First-principles data

compound, symmetry, system, theory, remark, result, experiment
A15 V3Ga, Pm-3n, -, PBE, -, density 6.738 g/cm^3; mean NN distance 2.464 Å; unit cell dimension a 4.787 Å; average of the 14 shortest interatomic distances from the V site 2.782 Å, "density 6.6 g/cm³ (A15 (Cr3Si type)), a = 4.817 Å (A15)"
TaMoCo6, P4/mmm, -, PBEsol, -, density 11.57 g/cm^3; mean NN distance 2.494 Å; unit cell dimension a 3.562 Å; lattice parameter c 7.128 Å; average of the 12 shortest interatomic distances from the Mo site 2.497 Å, -
rutile MoO2, -, "P = 5 GPa, initial space group P-421m", PBE, -, density 6.228 g/cm^3; mean NN distance 1.996 Å; closest interatomic contact involving molybdenum 1.996 Å, MoO2 (rutile-type) at ambient pressure: density 6.47 g/cm³
MnBiTe3, C2/m, -, rev-vdW-DF2, -, density 7.179 g/cm^3; mean NN distance 2.759 Å; unit cell dimension a 7.329 Å; lattice parameter b 12.52 Å; lattice parameter c 6.832 Å; β (conventional cell) 107.3 deg, -
Ru2Ir, C2/c, -, LDA, -, density 16.38 g/cm^3; mean NN distance 2.630 Å; unit cell dimension a 8.065 Å; lattice parameter b 4.658 Å; lattice parameter c 5.037 Å; β (conventional cell) 122.3 deg, -
Hf4RuN5, I4/mmm, -, PBE, -, density 12.87 g/cm^3; mean NN distance 2.192 Å; unit cell dimension a 3.188 Å; lattice parameter c 22.48 Å; average of the 6 shortest interatomic distances from the Ru site 2.245 Å, -
MnAl3, Pm-3m, -, PBEsol, -, density 4.063 g/cm^3; mean NN distance 2.698 Å; unit cell dimension a 3.815 Å; average of the 12 shortest interatomic distances from the Al site 2.698 Å, MnAl3 (phase not stated): density 3.896 g/cm³ (X-ray)
IrO2, Pa-3, -, PBEsol, -, density 12.95 g/cm^3; mean NN distance 1.990 Å; unit cell dimension a 4.863 Å; average of the 6 shortest interatomic distances from the Ir site 1.990 Å, IrO2 (P42/mnm): density 11.7 g/cm³
Sr2TiNbO6, Fm-3m, +1.5% [110] uniaxial strain, PBEsol, -, density 5.485 g/cm^3; mean NN distance 2.133 Å; shortest Nb–X distance (X in the first shell) 1.989 Å; distance from niobium to the furthest atom in its first coordination sphere 2.000 Å; strain averaged over the two transverse directions -0.407 %, -
Fe2Mn2Ni, I4mm, -, PBEsol, not the ground state, density 8.493 g/cm^3; mean NN distance 2.401 Å; unit cell dimension a 2.796 Å; lattice parameter c 14.02 Å; average of the 14 shortest interatomic distances from the Mn site 2.582 Å, -
MoReS2Se2, P3m1, -, r2SCAN+D3(BJ), -, density 7.364 g/cm^3; mean NN distance 2.436 Å; unit cell dimension a 3.235 Å; lattice parameter c 12.55 Å; average of the 6 shortest interatomic distances from the Mo site 2.466 Å, -
FeB-type YPt, Pnma, -, PBEsol, -, density 11.03 g/cm^3; mean NN distance 2.851 Å; unit cell dimension a 6.918 Å; lattice parameter b 4.490 Å; lattice parameter c 5.503 Å; average of the 2 shortest interatomic distances from the Pt site 2.859 Å, -
bcc Li, -, -, PBE, -, density 0.570 g/cm^3; mean NN distance 2.972 Å; unit cell dimension a 3.432 Å; average of the 8 shortest interatomic distances from the Li site 2.972 Å, "density 0.534 g/cm³ (specific gravity), a = 3.51 Å (298 K)"
InGaTe2, P-6m2, -, PBE+D3(BJ), -, density 5.652 g/cm^3; mean NN distance 2.694 Å; unit cell dimension a 4.199 Å; lattice parameter c 16.92 Å; average of the 3 shortest interatomic distances from the Te site 2.774 Å, -
Pd2Ge, P63/mmc, -, PBEsol, -, density 10.81 g/cm^3; mean NN distance 2.569 Å; unit cell dimension a 4.265 Å; lattice parameter c 5.567 Å; average distance from the Pd site to the atoms in its nearest-neighbour shell 2.777 Å, "Pd2Ge (Fe2P type, P-62m): density 10.69 g/cm³ (X-ray density)"
BaPbZr2O6, I-42m, -, r²SCAN, -, density 7.137 g/cm^3; mean NN distance 2.229 Å; unit cell dimension a 5.870 Å; lattice parameter c 8.413 Å; average of the 8 shortest interatomic distances from the Pb site 2.803 Å, -
Pt2Ge, P63/mmc, -, PBEsol, -, density 16.76 g/cm^3; mean NN distance 2.570 Å; unit cell dimension a 4.206 Å; lattice parameter c 5.986 Å; average distance from the Pt site to the atoms in its nearest-neighbour shell 2.824 Å, -
LiZn, Pm-3m, -, PBEsol, -, density 4.291 g/cm^3; mean NN distance 2.629 Å; unit cell dimension a 3.036 Å; average of the 12 shortest interatomic distances from the Li site 2.765 Å, -
Hg5STe4, R3m, -, r²SCAN, -, density 7.633 g/cm^3; mean NN distance 2.763 Å; unit cell dimension a 4.567 Å; lattice parameter c 55.85 Å; average of the 4 shortest interatomic distances from the Hg site 2.798 Å, -
CoPd3Si4, Pm, -, PBE, -, density 7.183 g/cm^3; mean NN distance 2.376 Å; unit cell dimension a 5.539 Å; lattice parameter b 3.359 Å; lattice parameter c 6.096 Å; β (conventional cell) 90.34 deg, -
Au2Cu2InAl, P-6m2, -, PBE, -, density 11.32 g/cm^3; mean NN distance 2.633 Å; unit cell dimension a 4.475 Å; lattice parameter c 5.606 Å; average distance from the Au site to the atoms in its nearest-neighbour shell 2.732 Å, -
MnAl2B6, R-3m, -, PBE, -, density 3.960 g/cm^3; mean NN distance 1.913 Å; unit cell dimension a 5.141 Å; lattice parameter c 9.551 Å; average of the 12 shortest interatomic distances from the Mn site 2.337 Å, -
GeSb2Te4, I-4m2, -, PBEsol, -, density 6.388 g/cm^3; mean NN distance 2.969 Å; unit cell dimension a 6.014 Å; lattice parameter c 11.88 Å; average of the 6 shortest interatomic distances from the Sb site 3.018 Å, "GeSb2Te4 (stable, layered, R-3m): density 6.467 g/cm³ (calculated from lattice parameters)"
YTaReZn, F-43m, -, PBEsol, -, density 12.19 g/cm^3; mean NN distance 2.847 Å; unit cell dimension a 6.574 Å; average of the 8 shortest interatomic distances from the Y site 2.847 Å, -
hexagonal Na3Sb, P63/mmc, -, PBEsol, -, density 2.732 g/cm^3; mean NN distance 3.109 Å; unit cell dimension a 5.318 Å; lattice parameter c 9.464 Å; average of the 11 shortest interatomic distances from the Sb site 3.294 Å, "density 2.69 g/cm³ (X-ray density), a = 5.366 Å (Na3As type)"
CrMn2, Fmmm, -, PBEsol, -, density 8.357 g/cm^3; mean NN distance 2.398 Å; unit cell dimension a 2.788 Å; lattice parameter b 3.938 Å; lattice parameter c 11.72 Å; average of the 8 shortest interatomic distances from the Mn site 2.406 Å, -
SnSi2O6, C2, -, PBEsol, -, density 3.532 g/cm^3; mean NN distance 1.662 Å; unit cell dimension a 9.199 Å; lattice parameter b 4.869 Å; lattice parameter c 5.686 Å; β (conventional cell) 90.69 deg, -
Cu2ZnSnSe4, Aem2, -, PBE, -, density 5.369 g/cm^3; mean NN distance 2.449 Å; unit cell dimension a 8.213 Å; lattice parameter b 8.191 Å; lattice parameter c 11.53 Å, Cu2ZnSnSe4 (I-4): density 5.67 g/cm³
TaVS5, Pm, -, PBEsol, -, density 4.653 g/cm^3; mean NN distance 2.282 Å; unit cell dimension a 4.594 Å; lattice parameter b 4.150 Å; lattice parameter c 7.344 Å; β (conventional cell) 91.53 deg, -
InAlP2, P-6m2, -, PBEsol, -, density 3.824 g/cm^3; mean NN distance 2.454 Å; unit cell dimension a 4.250 Å; lattice parameter c 5.658 Å; average of the 5 shortest interatomic distances from the P site 2.604 Å, -
GeF2, P212121, -, rev-vdW-DF2, -, density 3.890 g/cm^3; mean NN distance 1.908 Å; unit cell dimension a 4.581 Å; lattice parameter b 5.184 Å; lattice parameter c 7.953 Å; closest interatomic contact involving germanium 1.902 Å, "density 3.64 g/cm³ (orthorhombic, 298 K), a = 4.682, b = 5.158, c = 8.312 Å (diffraction, on the paper's own axes)"
CrTiCP, Pm, -, PBEsol, -, density 5.279 g/cm^3; mean NN distance 2.098 Å; unit cell dimension a 5.209 Å; lattice parameter b 2.997 Å; lattice parameter c 6.015 Å; β (conventional cell) 106.8 deg, -